| formula | space group | system | functional | remark | result | experiment |
|---|---|---|---|---|---|---|
| AgGeSb | P63mc, No. 186 | - | DFT-r2SCAN | - | theoretical density 7.118 g/cm³; average nearest-neighbor distance 2.792 angstrom; a 4.067 angstrom; length of lattice vector c 9.843 angstrom; average Ag-site bond length (7 nearest neighbors) 2.937 angstrom | - |
| SnPtTa6 | Pm-3, No. 200 | - | WC | - | computed band gap 0.00 eV | - |
| Mg2CdZn2S5 | I-4m2 | - | PET-MAD-S 1.6+D3(BJ) (machine-learned potential) | - | softest optical mode frequency at q = 0 (negative if unstable) 48.03 cm⁻¹ | - |
| barium diazide (BaN6) | Fddd, No. 70 | - | DFT (LDA) | - | computed direct gap Eg,dir 3.716 eV | - |
| Ga2In2Sb3As | P3m1, No. 156 | +3% biaxial strain in the (0001) plane | DFT-r2SCAN | - | computed band gap 0.00 eV | - |
| Sn2Pd | Fm-3m, No. 225 | -1.5% uniaxial strain along [001] | DFT-HSE06 | - | average volume per atom 22.6 A^3/atom | unstrained Sn2Pd (I41/acd): volume = 21.37 Å³/atom (diffraction) |
| PbGe4S2Se3 | R3m, No. 160 | - | PET-OMAD-S (machine-learned potential) | without LO-TO splitting | highest optical phonon frequency at Γ 238 cm⁻¹ | - |
| AgHg2InSe3S | Cm | - | DFT-r2SCAN | - | theoretical density 6.652 g/cm³; average nearest-neighbor distance 2.564 angstrom; a 8.635 angstrom; lattice constant b 8.616 angstrom; length of lattice vector c 7.355 angstrom; conventional-cell β 125.5 deg | - |
| AlSiP | R3m, No. 160 | +1.5% biaxial strain in the (11-20) plane | DFT (LDA) | - | average volume per atom 20.7 A^3/atom | - |
| BaBi2O6 | P-31m | - | DFT-PBEsol | - | average volume per atom 17.3 A^3/atom | - |
| MgCdBaTe3 | Cmcm, No. 63 | - | PET-MAD-S 1.6 (machine-learned potential) | - | B0 32 GPa | - |
| K2CaMgAs2 | P-4m2 | - | N12 | - | average volume per atom 29.0 A^3/atom | - |
| chalcopyrite CdSnAs2 | I-42d | -0.8% biaxial strain in the (110) plane | DFT-r2SCAN | - | softest optical mode frequency at q = 0 (negative if unstable) 43.28 cm⁻¹ | - |
| WMoS4 | P-6m2 | +1.5% biaxial strain in the (0001) plane | PBEsol+DMFT | - | largest local d moment surviving at long times in the paramagnet 0.000 Bohr magnetons; maximum short-time (τ = 0) d-shell moment 1.731 Bohr magnetons | - |
| BiCu2LiS4 | I-42m, No. 121 | +0.75% biaxial strain in the (001) plane | r2SCAN+SOC | - | average volume per atom 21.0 A^3/atom | - |
| scheelite-type calcium molybdenum oxide | - | - | DFT-PBEsol | - | softest optical mode frequency at q = 0 (negative if unstable) 104.6 cm⁻¹ | - |